HSEsol run on zircon-type lutetium orthophosphate (I4_1/amd), pressurized to 6 GPa finished: calculated Eg^dir = 8.187 eV; vs experiment: LuPO4 (I41/amd) at ambient pressure: optical gap = 8.6 eV (host exciton creation energy)
DFT (PBEsol) run on ordered HgSe0.75S0.25 (Amm2), pressurized to 4 GPa finished: softest optical mode frequency at q = 0 (negative if unstable) = -26.86 cm^-1
DFT (PBEsol) run on Ta2W2MoN5 (P3m1), +2.4% uniaxial strain along [0001], other dimensions held finished: mean nearest-neighbor separation = 2.195 Å, shortest center-to-vertex distance in the N coordination polyhedron = 2.162 Å, distance from N to its farthest first-shell neighbor = 2.252 Å
PET-OMat-S (machine-learned potential) run on ordered Mg0.8Zn0.2S0.6Se0.4 (R3m), (0001)-plane biaxial strain: +1% finished: volume = 24.3 Å³/atom
r2SCAN meta-GGA run on Ru2Co2Ni (P2/m) (remark: without LO-TO splitting) finished: highest phonon wavenumber at q = 0 (without LO–TO splitting) = 279 cm^-1
MS0 run on wolframite-type InVO4 (P2/c), -1.5% biaxial strain in the (100) plane finished: calculated Eg^dir = 2.212 eV
HISS run on LaRu2In2B (P4/mmm) finished: calculated energy gap = 0.00 eV
PET-MAD-S 1.6 (machine-learned potential) run on ordered BaAs2.25P0.75 (P1) finished: heat of formation = -0.76 eV/atom
r2SCAN meta-GGA run on ordered Pb2HgSe2Te0.5S0.5 (Cm), using the Cd4Hg2Se4TeS cell parameters finished: softest optical mode frequency at q = 0 (negative if unstable) = -28.19 cm^-1
PET-OMAD-S (machine-learned potential) run on ordered BaTe0.6S0.2Se0.2 (Cm), shear strain of +5.4% between the [001] and [010] directions finished: strain energy = 9.483 meV per atom, tangential stress = 1.487 GPa
HSE06 hybrid DFT run on SnBiO2Br (I4mm) finished: calculated energy gap = 2.23 eV
PET-MAD-S 1.6 (machine-learned potential) run on GaAl3N3P (Cm), (010)-plane biaxial strain: -3% finished: softest optical mode frequency at q = 0 (negative if unstable) = 159.4 cm^-1
DFT (PBEsol) run on Sc2ZrZn (P4/mmm) finished: bulk resistivity at room temperature = 68.9 μΩ·cm
DFT (PBEsol) run on TaNbMo8 (Cmmm), -1% biaxial strain in the (001) plane finished: volume = 15.6 Å³/atom
PET-OMAD-S (machine-learned potential) run on YVS4 (I4_1/a) (remark: without LO-TO splitting) finished: highest phonon wavenumber at q = 0 (without LO–TO splitting) = 458 cm^-1
r2SCAN+rVV10+SOC run on SrPb5Te6 (C2/m) finished: volume = 34.6 Å³/atom
DFT (PBEsol) run on K4SeS5 (Cm) finished: bulk elastic modulus = 19 GPa
HSE06 hybrid DFT run on IrSnTe4 (C2/m), under uniaxial strain of +3% in the [001] direction finished: calculated energy gap = 0.00 eV
MS0 run on BaAs2 (P2_1/m) finished: volume = 29.5 Å³/atom; vs experiment: BaAs2 (Pc): volume = 28.99 Å³/atom (diffraction)
DFT-LDA run on CsKC8N6 (Cm) finished: calculated energy gap = 3.74 eV
r2SCAN meta-GGA run on Ta2Nb2GeSi (P4mm) finished: crystal density = 10.74 g cm⁻³, mean nearest-neighbor separation = 2.617 Å, lattice parameter a = 3.729 Å, cell length c = 7.213 Å, mean distance between the niobium site and the 8 closest atoms = 2.682 Å
RPA@r2SCAN run on NiAl2 (Immm) (remark: doubtful: it includes the strain energy of another functional's geometry) finished: heat of formation = -0.37 eV/atom
r2SCAN meta-GGA run on LaTaGe (P4/nmm), on the lattice of LaZrGe finished: basal-plane resistivity due to electron-phonon scattering at 300 K = 55.78 μΩ·cm, c-axis ρe-ph at 300 K = 120.3 μΩ·cm, dimensionless electron–phonon coupling λel-ph = 0.308, electron MFP at 300 K = 4.779 nm
r2SCAN+D3(BJ)-ATM run on ordered Si0.5Ge2.5Sb4 (Cc) finished: volume = 30.7 Å³/atom